Calculations on Cr substituting for Ta in TaMoS4 in P-3m1 (1 in 6) with PBE+D3(BJ) yield an a-axis lattice constant of 3.209 Å, a length of lattice vector c of 24.00 Å, an average distance from the dopant site to its 6 nearest neighbors of 2.350 Å and a ΔV/V (per-atom volumes) of -1.304 %.
Calculations on the (010) BaAu$_{2}$PbO$_{4}$ surface in C2/m (3.8-Å-thick slab) with r²SCAN yield an ionization potential (IP) of 5.63 eV.
Calculations on the (110) aluminium arsenide surface (6.0-Å-thick slab) with LDA yield an EA of 5.28 eV. In the lab, AlAs (F-43m) shows an electron affinity of 3.5 eV (approximate value).
Calculations on neutral $\mathrm{C_{i}}$ in ScSn$_{3}$ in P6$_{3}$/mmc (24-site supercell, μ_Sc at the Sc-rich limit) with PBEsol yield a formation energy E$_{f}$ of 1.76 eV.
Calculations on the (001) KSbO$_{2}$ surface in C2/c (11.5-Å-thick slab) with HSE06 yield an EA of 2.29 eV.
With PET-OMat-S (machine-learned potential), we obtain for the (11$\bar{2}$0) CaCuP surface in P6$_{3}$/mmc (4.0-Å-thick slab) a surface energy σ of 1.02 J/m^2.
Calculations on $\mathrm{C_{N}}$ (next to 1 Al and 3 Ga) in Ga$_{3}$AlN$_{3}$P in P3m1 (site fraction 1/12) with MACE-MPA-0 (machine-learned potential) yield a substitutional energy of 2.48 eV.
With PBE, we obtain for lithium bismuthate in R$\bar{3}$ a cell volume per atom of 13.1 Å³ per atom.
With r²SCAN, we obtain for Sr$_{2}$ZrSnO$_{6}$ in I4/m a ΔH$_{f}$ of -3.09 eV per atom.
With PBEsol, we obtain for a neutral P vacancy in In2NP in R3m (28-atom cell) (remark: doubtful: the average over energy may be far from the value at the Fermi level itself, and can even change the other way) an average DOS within approximately ±0.4 eV of the Fermi level of 0.091 states/eV per atom.
With PBEsol, we obtain for In$_{2}$H$_{2}$Cl$_{3}$F in Fmmm (remark: doubtful: the cell and its end members may not have kept one structure) an excess enthalpy over a mechanical mixture of P4/mmm InHF$_{2}$ and P4/mmm InHCl$_{2}$ of 22.75 meV per atom.
With PBEsol, we obtain for HfMoFe4 in P63mc (remark: doubtful) an average DOS within approximately ±0.4 eV of the Fermi level of 1.284 states/eV per atom, a spin polarization around the Fermi energy of 3.12 % and a maximum spin magnetic moment on a single atom of 1.113 μB.
With PBE+D3(BJ), we obtain for $\mathrm{Sb_{S}}$ (site 3 of 4) in NbW$_{3}$S$_{8}$ in P$\bar{6}$m2 (site fraction 1/24) an a-axis lattice constant of 3.196 Å, a length of lattice vector c of 24.33 Å, an average distance from the dopant site to its 3 nearest neighbors of 2.772 Å and a ΔV/V (per-atom volumes) of 1.572 %.
With LDA, we obtain for the (10$\bar{1}$0) gallium mononitride surface (11.2-Å-thick slab) (remark: doubtful: it includes the strain energy of another functional's geometry) a surface energy σ of 1.98 J/m^2.
With AM05, we obtain for $\mathrm{Pb_{Bi}}$ in BiTaN$_{2}$S in P$\bar{6}$m2 (with 25% lead) an average DOS within approximately ±0.4 eV of the Fermi level of 0.259 states/eV per atom.
With PBE, we obtain for cubic boron monoarsenide in F$\bar{4}$3m an a-axis lattice constant of 4.816 Å. When it is measured, a = 4.777 Å (cubic, 298 K).
Calculations on half-Heusler ScAuSn in F$\bar{4}$3m with r²SCAN yield a calculated widest band gap in the vicinity of the Fermi level of 0.239 eV and a calculated energy gap between occupied and unoccupied states of 0.239 eV.
With PBEsol, we obtain for elemental silicon a cell volume per atom of 20.1 Å³ per atom. In experiments on it, the volume is 20.02 Å³/atom (300 K, diffraction).
With rev-vdW-DF2, we obtain for $\mathrm{I_{Te}}$ (next to 3 Sc) in Sc$_{2}$Ge$_{2}$Te$_{5}$ in P$\bar{3}$m1 (site fraction 1/20) a calculated widest band gap in the vicinity of the Fermi level of 0.582 eV and a calculated energy gap between occupied and unoccupied states of 0.000 eV.
Calculations on neutral $\mathrm{v_{Pt}}$ in BaPt$_{2}$S$_{3}$ in P4$_{1}$2$_{1}$2 (24-site supercell, all Δμ = 0 relative to the elemental phases) with SevenNet-l3i5+D3(BJ) (machine-learned potential) yield a formation energy E$_{f}$ of 1.54 eV.
Calculations on Ru$_{3}$Rh in P$\bar{6}$m2 (at a (0001) biaxial strain of -0.5%) with PBEsol yield an average DOS within approximately ±0.4 eV of the Fermi level of 0.935 states/eV per atom.
With PBE, we obtain for the (100) ordered Ge$_{0.5}$Si$_{0.5}$O$_{2}$ surface in P$\bar{4}$2$_{1}$m (4.4-Å-thick slab) a calculated band gap of 3.81 eV.
Calculations on a (0001)-cut slab of metallic silver (~7 Å thick) with PBE yield an a-axis lattice constant of 2.931 Å, an average nearest-neighbor distance of 2.916 Å and a vertical distance between the top and bottom atoms of 4.751 Å.
With PBEsol, we obtain for the (010) surface of WMo in Cmmm (6.7 Å film) an average DOS within approximately ±0.2 eV of the Fermi level of 0.926 states/eV per atom.